Calculated properties

| Formula | Space group | System | Method | Remark | Result | measured |
|---|---|---|---|---|---|---|
| CuNaO | #123 | - | DFT-PBEsol | doubtful | hole conductivity effective mass (directional harmonic mean) 1.861 mₑ | - |
| zinc-blende CdTe | F-43m | +1.6% uniaxial strain along [001], other dimensions held | Stillinger-Weber (force field) | without LO-TO splitting | ω_max(Γ) 168 cm-1 | unstrained CdTe (F-43m): highest zone-centre phonon 141 cm⁻¹ (Raman scattering) |